First-principles data

We ran PBEsol on Co3Ag3Sn2 (Pmm2) and found that its volume per atom is 15.4 Å³/atom.
Experimentally, unstrained Y2Zn17 (R-3m) has a volume of 16.07 Å³/atom (diffraction). When Y<sub>2</sub>Zn<sub>17</sub> (R-3m, no. 166) (uniaxial strain ε = -1.2% along [0001]) is calculated with PBEsol, the volume per atom is 15.1 Å³/atom.
When ordered Hf<sub>0.5</sub>Zr<sub>0.5</sub>S<sub>2</sub> (Pc, no. 7) is calculated with PBE, the volume per atom is 20.6 Å³/atom.
When Li<sub>2</sub>PbAl (P4/mmm, no. 123) is calculated with PBE, the volume per atom is 19.1 Å³/atom.
When ordered ZnZr<sub>0.5</sub>Ti<sub>0.5</sub>O<sub>3</sub> (R3, no. 146) is calculated with PBE, the volume per atom is 11.4 Å³/atom.
In the lab, unstrained CdTe (F-43m) shows a volume of 34.01 Å³/atom (diffraction). When CdTe (uniaxial strain ε = -2.4% along [111]) is calculated with r2SCAN, the volume per atom is 34.9 Å³/atom.
We ran MACE-MPA-0 (machine-learned potential) on MgInAlO4 (Imma) and found that its volume per atom is 11.5 Å³/atom.
In the lab, AuZn (Pm-3m) shows a volume of 15.58 Å³/atom (diffraction). When B2 AuZn is calculated with BLYP, the volume per atom is 16.6 Å³/atom.
We ran PBEsol on Mo<sub>6</sub>SbS<sub>8</sub> (R-3, no. 148) and found that its volume per atom is 17.7 Å³/atom.
When Pb2SnHfO6 (P4/mmm) is calculated with SevenNet-l3i5 (machine-learned potential), the volume per atom is 14.2 Å³/atom.
As measured, Si3N4 (P63/m) at ambient pressure has a volume of 10.40 Å³/atom (295 K, diffraction). We ran GFN1-xTB (tight binding) on beta-Si3N4 (P63/m) (at 4 GPa, started as P63/m) and found that its volume per atom is 11.1 Å³/atom.
We ran MACE-MPA-0 (machine-learned potential) on ordered Mg<sub>0.5</sub>Cd<sub>0.25</sub>Zn<sub>0.25</sub>O (P4/mmm, no. 123) ((100) biaxial strain, ε = -1%) and found that its volume per atom is 10.9 Å³/atom.
When WP (Pnma) is measured, the volume is 14.39 Å³/atom (diffraction). We ran AM05 on WP (P-6m2) and found that its volume per atom is 14.2 Å³/atom.
We ran SevenNet-l3i5 (machine-learned potential) on AgCrTe<sub>2</sub> (R3m, no. 160) ((0001) biaxial strain, ε = +1%) and found that its volume per atom is 26.9 Å³/atom.
When Ag<sub>2</sub>CuAl (P3m1, no. 156) (uniaxial strain ε = +1.6% along [11-20]) is calculated with PET-MAD-S 1.6 (machine-learned potential), the volume per atom is 15.5 Å³/atom.
Experiment gives unstrained Ta5N6 (P63/mcm) a volume of 10.92 Å³/atom (diffraction). We ran PET-MAD-S 1.6 (machine-learned potential) on Ta<sub>5</sub>N<sub>6</sub> (P6<sub>3</sub>/mcm, no. 193) ((0001) biaxial strain, ε = +2%) and found that its volume per atom is 11.3 Å³/atom.
Experiment gives unstrained Rb3TiF7 (P4/mbm) a volume of 18.28 Å³/atom (diffraction). We ran PBE on Rb<sub>3</sub>TiF<sub>7</sub> (P4/mbm, no. 127) (uniaxial strain ε = -0.5% along [100]) and found that its volume per atom is 18.9 Å³/atom.
We ran PBEsol on Li<sub>2</sub>La<sub>2</sub>Ti<sub>3</sub>Se<sub>10</sub> (I4/mmm, no. 139) (pressure: 4 GPa) and found that its volume per atom is 20.4 Å³/atom.
As measured, CaCu3Pt4O12 (Im-3) has a volume of 10.50 Å³/atom (diffraction). We ran MACE-MPA-0 (machine-learned potential) on CaCu3Pt4O12 (Im-3) and found that its volume per atom is 11.0 Å³/atom.
When ordered Ge<sub>0.3</sub>Si<sub>0.7</sub> (Imm2, no. 44) ((001) biaxial strain, ε = -0.8%) is calculated with Tersoff (force field), the volume per atom is 20.6 Å³/atom.
When Cs<sub>2</sub>Rb<sub>2</sub>NCl (Pm, no. 6) is calculated with LDA, the volume per atom is 33.0 Å³/atom.
We ran PBE on SnSi<sub>2</sub>O<sub>6</sub> (C222, no. 21) and found that its volume per atom is 16.5 Å³/atom.
When AgCu<sub>2</sub>Sn (R3m, no. 160) is calculated with SevenNet-l3i5 (machine-learned potential), the volume per atom is 16.3 Å³/atom.
We ran LDA on PtPd<sub>2</sub>IrSi<sub>4</sub> (Pm, no. 6) and found that its volume per atom is 14.2 Å³/atom.